Calculated properties

GGA-PBEsol run on MoCaSr2O6 (#225), 3 GPa finished: volume = 13.6 Å³/atom; vs measured: MoCaSr2O6 (P21/c) at ambient pressure: volume = 13.79 Å³/atom (diffraction)
rVV10 run on CuH4VO4 (#2) finished: bulk modulus = 35 GPa